Simulation summary

Formula & Space group & Functional & Result & measured \\
\hline
trigonal intermetallic Co$_{5}$Ag$_{6}$Ni & P3m1 & PET-OMat-S (machine-learned potential) & elastic stiffness coefficient c$_{44}$ 29.08 GPa; Poisson's ratio (Hill) 0.352; longitudinal wave velocity of the polycrystalline aggregate 4.304 km/s; polycrystalline transverse sound velocity 2.057 km/s; elastic Debye temperature θ$_{D}$ 282.8 K & - \\
trigonal ordered Hg$_{0.5}$Zn$_{0.5}$S & P3m1 & SevenNet-l3i5 (machine-learned potential) & elastic stiffness coefficient c$_{44}$ 17.17 GPa; Poisson's ratio (Hill) 0.351; longitudinal wave velocity of the polycrystalline aggregate 3.743 km/s; polycrystalline transverse sound velocity 1.795 km/s; elastic Debye temperature θ$_{D}$ 209.8 K & - \\
trigonal SiC (silicon carbide) & P3m1 & SevenNet-l3i5 (machine-learned potential) & elastic stiffness coefficient c$_{44}$ 16.21 GPa; Poisson's ratio (Hill) 0.377 & SiC (phase not stated): Poisson's ratio 0.17 (ceramic grade SiC-1) \\
LuGa2AlS6 & R3 & SevenNet-l3i5+D3(BJ) (machine-learned potential) & elastic stiffness coefficient c$_{44}$ 21.17 GPa; Poisson's ratio (Hill) 0.357; longitudinal wave velocity of the polycrystalline aggregate 5.155 km/s; polycrystalline transverse sound velocity 2.429 km/s; elastic Debye temperature θ$_{D}$ 304.9 K & - \\
rhombohedral In$_{4}$P$_{2}$AsN & R3m & GFN1-xTB (tight binding) & elastic stiffness coefficient c$_{44}$ 9.01 GPa; Poisson's ratio (Hill) 0.379; empirical Vickers hardness estimate 2.405 GPa; longitudinal wave velocity of the polycrystalline aggregate 3.977 km/s; polycrystalline transverse sound velocity 1.753 km/s; elastic Debye temperature θ$_{D}$ 203.0 K & - \\
tetragonal ordered InSb$_{0.5}$As$_{0.5}$ & P-4m2 & SevenNet-0 (machine-learned potential) & elastic stiffness coefficient c$_{44}$ 15.23 GPa; Poisson's ratio (Hill) 0.353; empirical Vickers hardness estimate 1.982 GPa; longitudinal wave velocity of the polycrystalline aggregate 3.284 km/s; polycrystalline transverse sound velocity 1.564 km/s; elastic Debye temperature θ$_{D}$ 163.3 K & - \\
rhombohedral magnesium cadmium tin oxide MgCdSn$_{2}$O$_{6}$ & R3 & SevenNet-0+D3(BJ) (machine-learned potential) & elastic stiffness coefficient c$_{44}$ 46.08 GPa; Poisson's ratio (Hill) 0.330; longitudinal wave velocity of the polycrystalline aggregate 5.805 km/s; polycrystalline transverse sound velocity 2.924 km/s; elastic Debye temperature θ$_{D}$ 422.7 K & - \\
NbTaC & R3m & SevenNet-0 (machine-learned potential) & elastic stiffness coefficient c$_{44}$ 51.39 GPa; Poisson's ratio (Hill) 0.371; longitudinal wave velocity of the polycrystalline aggregate 5.394 km/s; polycrystalline transverse sound velocity 2.444 km/s; elastic Debye temperature θ$_{D}$ 338.7 K & - \\
ilmenite-type magnesium metatitanate & - & PET-OMat-S (machine-learned potential) & elastic stiffness coefficient c$_{44}$ 73.79 GPa; Poisson's ratio (Hill) 0.277; longitudinal wave velocity of the polycrystalline aggregate 8.452 km/s; polycrystalline transverse sound velocity 4.693 km/s; elastic Debye temperature θ$_{D}$ 709.5 K & longitudinal speed of sound 8.38 km/s (ilmenite structure, polycrystal), transverse speed of sound 4.49 km/s (ilmenite structure, polycrystal), Debye temperature 687 K (from elastic constants, from the density and sound velocities measured by Liebermann) \\
L12 MnPt$_{3}$ & Pm-3m & AM05 & elastic stiffness coefficient c$_{44}$ 140.6 GPa; maximum site-projected spin moment 3.661 μ_B; Poisson's ratio (Hill) 0.310; longitudinal wave velocity of the polycrystalline aggregate 4.678 km/s; polycrystalline transverse sound velocity 2.456 km/s; elastic Debye temperature θ$_{D}$ 336.1 K & ordered moment 3.6 μB (Cu3Au type, for Mn, 77 K, neutron diffraction and magnetization) \\
tetragonal zinc tin oxide ZnSnO$_{2}$ & I4mm & DFT-LDA & elastic stiffness coefficient c$_{44}$ 21.79 GPa & - \\
tetragonal Li$_{2}$PbGeTe$_{4}$ & I-4 & SevenNet-0+D3(BJ) (machine-learned potential) & elastic stiffness coefficient c$_{44}$ 2.74 GPa; Poisson's ratio (Hill) 0.448 & - \\